First-principles data

[DFT-PBE] gallium aluminum nitride (GaAl2N3) (Pm, #6), uniaxial strain ∥ [010]: +1%, transverse dimensions constant: conduction-band effective mass = 0.26 m_0
[DFT-PBE] hcp copper (P6_3/mmc, #194): electronic DOS in a window of about ±0.2 eV centered on the Fermi energy = 0.332 states/eV per atom, mean Fermi velocity ⟨vF⟩ = 9.613 10⁵ m/s, G_Hill = 49.55 GPa, Hill-averaged Young's modulus = 132.8 GPa, energy per atom referenced to the I4/mmm structure = -30.17 meV per atom, ν_VRH = 0.340; vs measured: Cu (Fm-3m): shear modulus = 48 GPa (polycrystal, 293 K); Cu (fcc, Fm-3m): Poisson's ratio = 0.34 (293 K); Cu (phase not stated): Young's modulus = 117 GPa (73 K)
[PET-OMAD-S (machine-learned potential)] ordered VW0.5Mo0.5Si4 (Cmm2, #35): G_Hill = 149.6 GPa, Hill-averaged Young's modulus = 356.3 GPa, ν_VRH = 0.191, polycrystalline P-wave velocity = 7.772 km s⁻¹, transverse acoustic velocity vT in polycrystalline form = 4.804 km s⁻¹, Debye temperature (elastic) = 671.8 K
[SevenNet-l3i5 (machine-learned potential)] AgLa3SiS7 (P6_3, #173): cell volume per atom = 23.2 Å^3/atom; vs measured: volume = 22.67 Å³/atom (293 K, diffraction)
[PET-OMAD-S (machine-learned potential)] Al3In3PAs5 (P3m1, #156) (remark: without LO-TO splitting): top zone-centre optical mode = 418 cm-1
[DFT-PBEsol] rock-salt lutetium monosulfide, -3% (110) biaxial strain: theoretical density = 9.513 g/cm^3, mean distance to the closest neighbouring atom = 2.574 Å, minimum distance from S to its nearest neighbors = 2.574 Å, longest S–X distance (X = first-shell neighbor) = 2.652 Å, lattice strain perpendicular to the (110) planes = 2.754 %
[DFT (LDA)] Sc4InN5 (R-3m), +3% biaxial strain in the (0001) plane: theoretical electronic band gap = 0.40 eV
[PET-OMAD-S (machine-learned potential)] Al2Ga3BN6 (P3m1, #156): bulk modulus = 202 GPa
[GW (G0W0 from PBE)] tetragonal magnesium fluoride, 2.5 GPa: theoretical electronic band gap = 11.67 eV; vs measured: MgF2 (P42/mnm) at ambient pressure: band gap = 12.4 eV (reflectance)
[DFT-PBEsol] lead lanthanum niobium oxide (Pb2LaNbO6) (Pmm2, #25), -3% [001] uniaxial strain (remark: doubtful): directionally averaged hole effective mass (harmonic mean) = 0.897 m_0
[DFT-PBE] holmium terbium nickel germanide (HoTb2Ni4Ge4) (Immm, #71): formation energy per atom = -0.72 eV atom⁻¹
[MACE-MPA-0 (machine-learned potential)] NaBiS2 (sodium bismuth sulfide) (I4_1/amd, #141), +2.4% [100] uniaxial strain: E_strained − E_unstrained = 4.254 meV per atom, stress along the uniaxial loading direction (positive for tension) = 2.275 GPa
[DFT-PBE] wilkmanite (trinickel tetraselenide), +3% (010) biaxial strain: electronic DOS in a window of about ±0.2 eV centered on the Fermi energy = 0.632 states/eV per atom, E_strained − E_unstrained = 11.00 meV per atom, average in-plane stress (tensile positive) = 3.340 GPa
[DFT-r2SCAN] ordered HfTa0.5Nb0.5C2 (C2/m, #12), under biaxial strain of +3% in the (001) plane, other dimensions fixed: electronic DOS in a window of about ±0.2 eV centered on the Fermi energy = 0.305 states/eV per atom, E_strained − E_unstrained = 43.80 meV per atom, average in-plane stress (tensile positive) = 18.62 GPa
[DFT (LDA)] GaB5N6 (P-62m, #189), under biaxial strain of -2.4% in the (11-20) plane, other dimensions fixed (remark: doubtful): conduction-band effective mass = 0.92 m_0
[DFT-PBEsol] ScIn2GaO6 (R3): cell volume per atom = 11.8 Å^3/atom